{"formula": "Sc5SiSe5(001) slab", "sg": "C2/m", "case": "outermost layer ScSe, subsurface ScSe and ScSi and, on the other side, outermost layer Se, subsurface ScSe", "xc": "r²SCAN", "mean surface energy [J/m²]": 0.81, "mean tensile surface stress averaged over directions [N/m]": 0.4}
{"formula": "GaSe2", "sg": "P1", "case": "V_Ga, at (0, 0, 0) on Wyckoff site 1a, growth optimized to form this defect", "xc": "r²SCAN+rVV10 with HSE06 band edges", "remark": "further charges may be stable", "formation energy with Fermi level at valence band top (charge +1) [eV]": 1.44, "formation energy with Fermi level at valence band top (charge 0) [eV]": 0.89, "formation energy with Fermi level at valence band top (charge -1) [eV]": 1.36, "formation energy with Fermi level at valence band top (charge -2) [eV]": 1.91, "formation energy with Fermi level at valence band top (charge -3) [eV]": 3.03}
{"formula": "calcite-type VBO3", "sg": "R-3c", "case": "neutral V vacancy, V-rich", "xc": "r²SCAN+U", "formation energy [eV]": 7.05}
{"formula": "low quartz (silicon(IV) oxide)", "case": "H_i-Al_Si associate", "xc": "r²SCAN", "remark": "Al_Si–H_i(-2) is lower with its parts further apart", "metastable transition level above valence band (-1/-2) [eV]": 5.00}
{"formula": "Sn0.378Zn0.622S", "sg": "F-43m", "case": "substitutionally disordered alloy", "xc": "HSE", "remark": "The cell didn't keep the structure that is given, since its atoms moved up to 2.1 Å from their sites, the atoms of one kind of site moved 0.29 Å together and it was strained by 4%, so its values are those of a distorted form", "theoretical band gap [eV]": 1.88}
{"formula": "yavapaiite-type BaGe(PO4)2", "sg": "C2/m", "case": "Al_Ge", "xc": "r²SCAN with HSE06 band edges", "remark": "further charges may be stable", "unpaired electrons (charge 0)": 1, "unpaired electrons (charge -1)": 0.00}
{"formula": "hafnium zirconate (HfZrO4)", "sg": "Pc", "case": "H_i-Mg_Hf associate, ordered alloy structure", "xc": "r²SCAN", "remark": "the host may rearrange around Mg_Hf–H_i(+1); the host may rearrange around Mg_Hf(0)", "binding energy (positive if they attract) (Mg_Hf(0) + H_i(+1) → Mg_Hf–H_i(+1)) [eV]": 0.81}
{"formula": "copper(I) tetrathiomolybdate (Cu2MoS4)", "sg": "P-42m", "case": "V_Cu, in the growth regime where the defect forms most readily", "xc": "r²SCAN+rVV10 with HSE06 band edges", "remark": "further charges may be stable", "formation energy with Fermi level at valence band top (charge -1) [eV]": 1.90}
{"formula": "BaIrSn3", "sg": "I4mm", "case": "(101) surface, ending in Sn over Sn and Ir", "xc": "r²SCAN", "work function [eV]": 4.36}
{"formula": "YWB4(211) slab", "sg": "Pbam", "case": "outermost layer YWB4, subsurface YWB4", "xc": "r²SCAN", "outer atoms move out from slab middle (Y) [Å]": 0.03, "outer atoms move out from slab middle (W) [Å]": -0.18}
{"formula": "ZrSiO4", "sg": "I41/amd", "case": "F on O's site", "xc": "HSE", "net spin moment (charge +1) [μB]": 0}
{"formula": "WAl12", "sg": "Im-3", "case": "(211) surface, ending in half a plane of Al over Al", "xc": "r²SCAN", "work function [eV]": 4.23}
{"formula": "VPt3", "sg": "Pm-3m", "case": "Va_V (q = 0), V-rich conditions", "xc": "r²SCAN", "formation energy [eV]": 2.08}
{"formula": "Zr5Mo(20-1) slab", "sg": "C2/m", "case": "outermost layer a half-occupied layer of Zr, subsurface Zr and Zr", "xc": "r²SCAN", "outer atoms move out from slab middle (Zr) [Å]": -0.32}
{"formula": "tausonite (strontium titanium trioxide)", "case": "(100) slab, outermost layer a half-occupied layer of TiO2, subsurface SrO, from the bulk band edges", "observed": "SrTiO3 (cubic perovskite, Pm-3m): ionisation energy 7.5 eV ((001) face, photoelectron spectroscopy)", "xc": "r²SCAN", "ionization potential [eV]": 5.83}
{"formula": "BaLaAuTe3(010) slab", "sg": "Cmcm", "case": "outermost layer Ba, subsurface 2 Te, from the bulk band edges", "xc": "HSE", "ionization potential [eV]": 3.28}
{"formula": "stannite CZGeS", "sg": "I-42m", "case": "Sb_Ge", "xc": "r²SCAN with HSE06 band edges", "zero phonon line (electron capture at charge +1) [eV]": 0.90, "relaxation energy (electron capture at charge +1) [eV]": 0.31, "mean phonon energy (electron capture at charge +1) [meV]": 39, "lower bound on the Huang Rhys factor (electron capture at charge +1)": 7.8, "classical barrier to nonradiative capture (electron capture at charge +1) [eV]": 0.28, "emission peak if radiative (electron capture at charge +1) [eV]": 0.59}
{"formula": "zinc-blende GaAs", "sg": "F-43m", "case": "As on Ga's site next to C on As's site", "xc": "HSE", "binding energy (positive if they attract) (Fermi level at the valence band's top) [eV]": 0.52, "binding energy (positive if they attract) (Fermi level at mid-gap) [eV]": 0.33, "binding energy (positive if they attract) (Fermi level at the conduction band's bottom) [eV]": 0.06, "binding energy (positive if they attract) (between neutral defects) [eV]": 1.11}
{"formula": "Sn5Se4(10-1) slab", "sg": "P2_1/c", "case": "outermost layer Se, subsurface Sn, Sn and Sn, from the bulk band edges", "xc": "r²SCAN+rVV10", "electron affinity [eV]": 4.58}
{"formula": "BaAu2P4(013) slab", "sg": "Fddd", "case": "outermost layer P, subsurface P and BaAu2, from the bulk band edges", "xc": "HSE", "electron affinity [eV]": 3.69}
{"formula": "Mg2SeS", "sg": "R-3m", "case": "V_Se", "xc": "r²SCAN with HSE06 band edges", "remark": "further charges may be stable", "transition level above valence band (+2/+1) [eV]": 2.05, "transition level below conduction band (+2/+1) [eV]": 0.85, "transition level above valence band (+1/0) [eV]": 2.27, "transition level below conduction band (+1/0) [eV]": 0.62}
{"formula": "MgHgSe2", "sg": "P3m1", "case": "(11-20) surface, ending in MgHgSe2 over MgHgSe2, from the bulk band edges", "xc": "r²SCAN+rVV10", "electron affinity [eV]": 5.03}
{"formula": "thorium monoantimonide (ThSb)", "sg": "Fm-3m", "case": "(111) slab, outermost layer a half-occupied layer of Th, subsurface Sb", "xc": "r²SCAN+rVV10", "outer atoms move out from slab middle (Th) [Å]": -0.59}
{"formula": "SrErCuS3(001) slab", "sg": "Cmcm", "case": "outermost layer a half-occupied layer of SrCuS, subsurface S, from the bulk band edges", "xc": "r²SCAN", "remark": "4f levels left out", "electron affinity [eV]": 3.28}